- defect chalcopyrite mercury selenogallate: r2SCAN+rVV10 volume 25.5 Å³/atom
- Al6TcO12 (R-3), (10-14) surface: r²SCAN work function 6.93 eV
- CZr3 (No. 8), non-spin-polarized: r²SCAN calculated band gap 0.00 eV
- In2MgN4Sr2 (No. 12): r²SCAN largest atomic moment 0.30 μB, magnetisation 0.00 T, size of the spin polarisation at Fermi level 0.00 %, lead of parallel spins over the best other order -32 meV per magnetic atom
- BiCu3F11Fr2 (No. 6): r2SCAN+U (remark: the magnetic order is undecided) net magnetic moment 0.00 μB/atom
- Ga2O6SiZn (No. 14): r²SCAN calculated band gap 3.26 eV
- bismuth trioxide (No. 40), non-spin-polarized: r²SCAN volume 20.1 Å³/atom; vs experiment: Bi2O3 (P-421c): volume = 16.91 Å³/atom (diffraction)
- Bi2O7Tc2 (No. 122): r²SCAN volume 13.1 Å³/atom
- Be6Co5Cu3 (No. 123), double counting: fixed, bands: r2scan, kelvin: 600: r2SCAN+DMFT at 600 K with a fixed double counting, paramagnetic paramagnet's gap by DMFT 0.0 eV, paramagnet's largest lasting local moment along one axis by DMFT 1.03 μB, largest instantaneous local moment along one axis by DMFT 1.63 μB
- NiS3TeV (No. 10): r2SCAN+rVV10 volume 19.3 Å³/atom
- BiIn2Sr (No. 123): r²SCAN volume 30.2 Å³/atom
- Co3Rh(211) (No. 225): r²SCAN (remark: perhaps lowered by a distortion) surface energy 2.42 J/m2